| Compound | Symmetry | Case | Theory | Volume [Å³ per atom] | experiment |
|---|---|---|---|---|---|
| TaNbN2 | P3m1 | - | GGA-PBE | 13.2 | - |
| ordered W0.5Mo0.5STe | P-6m2 | - | PBE+D3(BJ) | 20.3 | - |
| TiTaCo2 | P4/mmm | - | GGA-PBE | 13.5 | - |
| hexagonal Rb3Bi | P63/mmc | - | GGA-PBE | 49.1 | - |
| BCd2F2O3Rb | R32 | - | SevenNet-l3i5 (machine-learned potential) | 21.6 | - |
| ordered In0.5Ga0.25Al0.25As | R3m | - | MACE-MPA-0 (machine-learned potential) | 26.5 | - |
| ordered Sc0.75Ga0.25N | R-3m | - | PET-MAD-S 1.6 (machine-learned potential) | 10.8 | - |
| ordered CsPbCl0.5Br2.5 | Fmm2 | (010) in-plane biaxial strain of -2.4% | DFT-LDA | 34.7 | - |
| ordered ZnSe0.5Te0.5 | P1 | - | DFT-LDA | 24.5 | - |
| AlBi2HfTl | P-4m2 | (100) in-plane biaxial strain of -1.6% | PET-OMAD-S (machine-learned potential) | 30.4 | - |
| wurtzite Si0.5Ge0.5 | P63mc | (0001) in-plane biaxial strain of +3.6% | GGA-PBEsol | 22.7 | - |
| silicon | C2/m | - | modified Tersoff (force field) | 21.0 | Si (Fd-3m): volume 20.02 Å³/atom (298 K, diffraction) |
| CHf2N | R-3m | - | GGA-PBE | 12.1 | - |
| AgCsF3 perovskite | - | uniaxial strain ε = +2.25% along [110] | PET-MAD-S 1.6 (machine-learned potential) | 17.5 | unstrained AgCsF3 (I4/mcm): volume 17.94 Å³/atom (diffraction) |
| L12 Ir3Nb | - | 7.5 GPa | r²SCAN | 14.7 | Ir3Nb (Pm-3m) at ambient pressure: volume 14.75 Å³/atom (diffraction) |
| Al4As3Sb | Cm | - | GGA-PBEsol | 24.4 | - |